* SnAgAuInBi (P3m1): DFT-r2SCAN density of states within about 0.4 eV of the Fermi level 0.367 states/eV per atom
* Cu3AlS4 (I-42m), Cl substituting for S, 1 in 16: DFT-PBEsol density of states within about 0.4 eV of the Fermi level 0.575 states/eV per atom
* (1 0 0)-oriented SrNi2Si2N surface (I4/mmm), 3.8 Å film: PET-OMat-S (machine-learned potential) surface energy 1.26 J/m2
* (1 0 0)-oriented CsBeF3 surface (P2_12_12_1), 9.6 Å film: DFT-HSE06 electron affinity 0.58 eV
* Au3CuSn4 (P-3m1): DFT-r2SCAN lattice constant a 4.302 Å, lattice constant c 21.77 Å
* Cu4Mo3WO14 (P1): DFT-PBEsol (remark: doubtful: the cell isn't fully relaxed) longitudinal speed of sound in a polycrystal 3.845 km/s, transverse speed of sound in a polycrystal 1.808 km/s, elastic Debye temperature 263.3 K
* SnTeS4, 2D sheet: rev-vdW-DF2 electron affinity 5.36 eV
* CsSrSbBr6 (P312), neutral point defect V_Br, 27-atom cell: RS-DDH calculated widest gap near the Fermi level 3.089 eV, calculated gap between filled and empty levels 3.089 eV, net spin moment of the cell 1 μB, largest spin moment on one atom 0.574 μB
* BaFeP (P4/nmm), neutral Ba vacancy, 24-atom cell: DFT (LDA) density of states within about 0.4 eV of the Fermi level 0.786 states/eV per atom
* orthorhombic CuGeO3 (Pmma): SOGGA11 (remark: not the ground state; doubtful) calculated widest gap near the Fermi level 0.975 eV; vs experimental value: optical gap = 3.5 eV (roughly, at an unstated temperature, from the absorption edge)
* ScHfIrRh (F-43m), point defect Ag_Rh, 1 in 8: DFT-r2SCAN lattice constant a 6.492 Å, mean distance from the doped site to its 8 nearest neighbours 2.848 Å, change in volume per atom 0.834 %
* Pd4Au4Bi (C2/m): DFT-PBEsol lattice constant a 9.552 Å, lattice constant b 8.686 Å, lattice constant c 3.981 Å, density 15.73 g/cm³, mean distance to the nearest neighbour 2.830 Å, mean distance from Au to its 12 nearest neighbours 2.860 Å